Calculated properties

DFT-PBE gives Ga2BAs2Sb [Cm] a mass per unit volume of 5.338 g/cm³, a nearest-neighbor distance averaged over all atoms of 2.282 Å, a cell parameter a of 13.11 Å, a unit-cell edge length b of 3.915 Å, a lattice constant c of 5.649 Å and a conventional unit cell angle β of 115.1 °. DFT-PBEsol predicts that ordered AlAs0.5Sb0.5 [P-4m2] has a mass per unit volume of 4.014 g/cm³, a nearest-neighbor distance averaged over all atoms of 2.533 Å, a cell parameter a of 4.187 Å, a lattice constant c of 5.913 Å and an average distance from the Al site to its 4 nearest neighbors of 2.565 Å. DFT-PBE gives SnHfSi2S8 [Pmmm] a mass per unit volume of 4.032 g/cm³, a nearest-neighbor distance averaged over all atoms of 2.377 Å, a cell parameter a of 3.520 Å, a unit-cell edge length b of 8.284 Å, a lattice constant c of 8.614 Å and an avg. 1NN shell distance (S site) of 2.507 Å. DFT-PBEsol gives HfSiGe2 [R3m] a mass per unit volume of 6.000 g/cm³, a nearest-neighbor distance averaged over all atoms of 2.461 Å, a cell parameter a of 3.971 Å, a lattice constant c of 21.39 Å and an average distance from the Hf site to its 4 nearest neighbors of 2.622 Å. DFT-PBEsol gives ScZn2Se3F [P-6m2] a mass per unit volume of 5.997 g/cm³, a nearest-neighbor distance averaged over all atoms of 2.482 Å, a cell parameter a of 3.729 Å, a lattice constant c of 9.926 Å and an avg. 1NN shell distance (Se site) of 2.769 Å. DFT-PBEsol gives HfV2Nb2N5 [I4mm] a mass per unit volume of 8.871 g/cm³, a nearest-neighbor distance averaged over all atoms of 2.100 Å, a cell parameter a of 3.033 Å, a lattice constant c of 21.83 Å and an average distance from the V site to its 6 nearest neighbors of 2.163 Å. DFT-PBE predicts that orthorhombic CoSe2 [Pnnm] has a mass per unit volume of 6.949 g/cm³, a nearest-neighbor distance averaged over all atoms of 2.398 Å, a cell parameter a of 4.889 Å, a unit-cell edge length b of 5.821 Å, a lattice constant c of 3.641 Å and an average distance from the Co site to its 6 nearest neighbors of 2.405 Å. When CoSe2 (Pnnm) is measured, the density is 7.22 g/cm³ (hastite, calculated from X-ray cell). DFT-PBEsol gives B1 rubidium hydride ((001)-plane biaxial strain: +0.75%) a mass per unit volume of 2.746 g/cm³, a nearest-neighbor distance averaged over all atoms of 2.949 Å, a d_min(H–first shell) of 2.949 Å, a longest H–neighbour distance in the first coordination sphere of 2.978 Å and an out-of-plane strain normal to (001) of -0.233 %. Experimentally, unstrained RbH (rock salt, Fm-3m) has a density of 2.6 g/cm³ (direct determination). DFT-PBEsol gives Sc5AlN6 [Cm] a mass per unit volume of 3.672 g/cm³, a nearest-neighbor distance averaged over all atoms of 2.071 Å, a cell parameter a of 10.89 Å, a unit-cell edge length b of 3.609 Å, a lattice constant c of 7.729 Å and a conventional unit cell angle β of 90.73 °. DFT-r2SCAN gives CuLi2Sb [Fm-3m] a mass per unit volume of 5.227 g/cm³, a nearest-neighbor distance averaged over all atoms of 2.739 Å, a cell parameter a of 6.326 Å and an average distance from the Cu site to its 8 nearest neighbors of 2.739 Å. DFT-PBE predicts that cobaltous oxide [P63/mmc] has a mass per unit volume of 6.732 g/cm³, a nearest-neighbor distance averaged over all atoms of 2.110 Å, a cell parameter a of 2.818 Å, a lattice constant c of 5.376 Å and an average distance from the Co site to its 6 nearest neighbors of 2.110 Å. Measurements on CoO (CoO(I), NaCl structure, Fm-3m) find a density of 6.4 g/cm³. DFT-PBEsol predicts that Fe2CoCu [Cmmm] has a mass per unit volume of 8.831 g/cm³, a nearest-neighbor distance averaged over all atoms of 2.493 Å, a cell parameter a of 4.988 Å, a lattice constant c of 2.515 Å and an average distance from the Cu site to its 12 nearest neighbors of 2.497 Å. DFT-r2SCAN predicts that Cu [Cmcm] has a mass per unit volume of 8.757 g/cm³, a nearest-neighbor distance averaged over all atoms of 2.441 Å, a cell parameter a of 2.441 Å, a unit-cell edge length b of 7.952 Å, a lattice constant c of 2.483 Å and a d_min(Cu–any atom) of 2.441 Å. When Cu (Fm-3m) is measured, the density is 8960 kg/m³ (at STP). DFT-r2SCAN predicts that CdLaScO4 [I4mm] has a mass per unit volume of 5.877 g/cm³, a nearest-neighbor distance averaged over all atoms of 2.029 Å, a cell parameter a of 4.140 Å, a lattice constant c of 11.88 Å and an average distance from the Cd site to its 5 nearest neighbors of 2.170 Å. DFT-r2SCAN gives CsCl-type CdLa [Pm-3m] a mass per unit volume of 6.862 g/cm³, a nearest-neighbor distance averaged over all atoms of 3.406 Å, a cell parameter a of 3.933 Å and an average distance from the Cd site to its 8 nearest neighbors of 3.406 Å. As measured, CdLa (Pm-3m) has a = 3.9 Å (B2 (CsCl type)). DFT-PBE gives HfTiSbP [P3m1] (P3m1 ordered phase, 25% dissimilar pairs) a mass per unit volume of 8.095 g/cm³, a nearest-neighbor distance averaged over all atoms of 2.592 Å, a cell parameter a of 3.729 Å and a lattice constant c of 25.83 Å. DFT-PBE predicts that platinum monosilicide [P213] has a mass per unit volume of 12.20 g/cm³, a nearest-neighbor distance averaged over all atoms of 2.462 Å, a cell parameter a of 4.952 Å and an average distance from the Pt site to its 7 nearest neighbors of 2.638 Å. Measurements on PtSi (orthorhombic, Pnma) find a density of 12.47 g/cm³. DFT-PBE gives La4As2O3 [P-6m2] a mass per unit volume of 6.051 g/cm³, a nearest-neighbor distance averaged over all atoms of 2.595 Å, a cell parameter a of 7.650 Å, a lattice constant c of 4.080 Å and an average distance from the As site to its 6 nearest neighbors of 3.007 Å. DFT-PBE predicts that Sc2AlGa3N6 [Cm] has a mass per unit volume of 5.300 g/cm³, a nearest-neighbor distance averaged over all atoms of 2.008 Å, a cell parameter a of 9.447 Å, a unit-cell edge length b of 4.345 Å, a lattice constant c of 6.346 Å and a conventional unit cell angle β of 99.43 °. DFT-PBEsol gives hcp metallic silver [P63/mmc] a mass per unit volume of 10.75 g/cm³, a nearest-neighbor distance averaged over all atoms of 2.867 Å, a cell parameter a of 2.867 Å, a lattice constant c of 4.684 Å and an average distance from the Ag site to its 12 nearest neighbors of 2.867 Å. When Ag (P63/mmc) is measured, a = 2.93, c = 4.79 Å (diffraction). When Ag (phase not stated) is measured, the density is 10.5 g/cm³ (293 K, cubic). PBE+D3(BJ) predicts that NbMoS2Se2 [P3m1] has a mass per unit volume of 5.952 g/cm³, a nearest-neighbor distance averaged over all atoms of 2.475 Å, a cell parameter a of 3.287 Å, a lattice constant c of 12.26 Å and an average distance from the Nb site to its 6 nearest neighbors of 2.515 Å. DFT-PBEsol gives CaZn2Sb2 [P-3m1] a mass per unit volume of 5.537 g/cm³, a nearest-neighbor distance averaged over all atoms of 2.776 Å, a cell parameter a of 4.419 Å, a lattice constant c of 7.348 Å and an average distance from the Sb site to its 4 nearest neighbors of 2.699 Å. As measured, CaZn2Sb2 (P-3m1) has a = 4.441, c = 7.464 Å (diffraction). DFT-r2SCAN gives Pt4SiHf3 [Pm] a mass per unit volume of 15.69 g/cm³, a nearest-neighbor distance averaged over all atoms of 2.572 Å, a cell parameter a of 5.286 Å, a unit-cell edge length b of 4.210 Å, a lattice constant c of 6.461 Å and a conventional unit cell angle β of 98.51 °. DFT-PBEsol predicts that rock-salt PbTe [Fm-3m] has a mass per unit volume of 8.344 g/cm³, a nearest-neighbor distance averaged over all atoms of 3.218 Å, a cell parameter a of 6.435 Å and an average distance from the Pb site to its 6 nearest neighbors of 3.218 Å. Experiment gives it a density of 8.164 g/cm³ (cubic, 298 K) and a = 6.452 Å (cubic, 298 K).